{"compound": "platinum(IV) sulfide", "space_group": "P63mc, #186", "method": "rev-vdW-DF2", "cell volume per atom [A^3/atom]": 19.2, "experiment": "PtS2 (P-3m1): volume = 18.26 Å³/atom (diffraction)"}
{"compound": "tetragonal SiS2", "space_group": "I-42d", "system": "-0.5% uniaxial strain along [100]", "method": "PET-OMat-S (machine-learned potential)", "energy difference ΔE with respect to the unstrained lattice [meV atom⁻¹]": 0.056, "uniaxial stress (tension positive) [GPa]": -0.154}